VRuO₄ (No. 65) | LAK | near-Fermi-level density of states (DOS, window half-width ≈ 0.2 eV) 0.512 states/eV per atom
L12 Pt3Ni (Pm-3m), -0.5% biaxial strain in the (001) plane | GGA-PBE | V/N 14.5 Å³ per atom
demicheleite-(Br) (BiSBr) (No. 62), -3% isotropic strain within the (100) plane | PBE+D3 | V/N 26.9 Å³ per atom [observed: unstrained BiSBr (Pnma): volume = 26.00 Å³/atom (diffraction)]
alpha-B (R-3m), -3% uniaxial strain along [1-100] | GGA-PBEsol (remark: without LO-TO splitting) | top zone-centre optical mode 1196 cm⁻¹
ordered PbSe₀.₅S₀.₅ (No. 123) | GGA-PBE | a-axis lattice constant 4.327 Å | c-axis lattice parameter 6.114 Å | crystal density 7.622 g/cm3 | average distance from each atom to its closest neighbor 3.057 Å | shortest S–X distance (X in the first shell) 3.057 Å | maximum distance from S to its first-shell neighbors 3.060 Å
Sc₂BiLaO₆ (No. 164) | r2SCAN meta-GGA | hole conductivity effective mass (directional harmonic mean) 1.565 m₀
HfGaN₂F (No. 187) | PET-MAD-S 1.6 (machine-learned potential) | enthalpy of formation -1.39 eV/atom
B5NP2As2 (R3m) | DFT-LDA (remark: doubtful: it includes the strain energy of another functional's geometry) | enthalpy of formation -0.21 eV/atom
NbTa₂TiO₈ (No. 71), under 4 GPa pressure | MACE-MPA-0 (machine-learned potential) | V/N 11.6 Å³ per atom
RuAl2 (Fddd) | GGA-PBEsol | V/N 13.8 Å³ per atom
NiAs-type NiTe (No. 194), -0.5% isotropic strain within the (0001) plane | GGA-PBE | near-Fermi-level density of states (DOS, window half-width ≈ 0.2 eV) 0.596 states/eV per atom
ordered Hg₀.₅Zn₀.₅Te (No. 156) | GGA-PBEsol (remark: without LO-TO splitting) | top zone-centre optical mode 172 cm⁻¹